Calculated properties

* Ta (space group Im-3m): r2SCAN C44 78.03 GPa, Voigt-Reuss-Hill Poisson ratio ν_VRH 0.352, longitudinal sound speed in the polycrystalline material 4.211 km/s, polycrystalline transverse sound velocity 2.011 km/s, Θ_D (elastic) 256.5 K; vs experimental value: C44 = 82.5 GPa (single crystal), Poisson's ratio = 0.34 (polycrystal, 295 K), longitudinal speed of sound = 4240 m/s (bcc (A2)), transverse speed of sound = 2036 m/s (293 K), Debye temperature = 261.9 K (from elastic constants, ultrasonic elastic constants at low temperature)